Calculated properties

| Crystal | Space group | observed | Functional | Result |
|---|---|---|---|---|
| orthorhombic Ni8LiSi2 | Immm | - | r2SCAN | D_calc 7.51 g/cm^3; energy above the convex hull of competing phases 87 meV per atom; atomization energy per atom 4.62 eV/atom; density of states at the Fermi level 0.68 per eV per atom |
| triclinic Mo2ZrO5 | P1 | - | r2SCAN | mean atomic volume 11.9 Å^3/atom |
| orthorhombic InZn2N | Pmm2 | - | r2SCAN | magnetic moment per atom 0.00 μ_B/atom |
| monoclinic Fe2CaO4 | P21 | Fe2CaO4 (Pnma): formation enthalpy -1480 kJ/mol (298 K, thermochemical tables) | HSE06 | ΔHf -2.14 eV/atom |
| CsBaLaIrO6 | F-43m | - | r2SCAN | mean atomic volume 16.1 Å^3/atom |
| tetragonal SnIn2CdAs4(100) surface | I-4 | - | r2SCAN+rVV10 | surface energy 0.77 J/m2 |
| YBiHfO5 | P21/c | - | r2SCAN+rVV10 | D_calc 8.41 g/cm^3; energy above the convex hull of competing phases 58 meV per atom; atomization energy per atom 6.54 eV/atom |
| hexagonal Ni5Sc(11-22) surface | P6/mmm | - | r2SCAN | E_vac − EF 4.25 eV |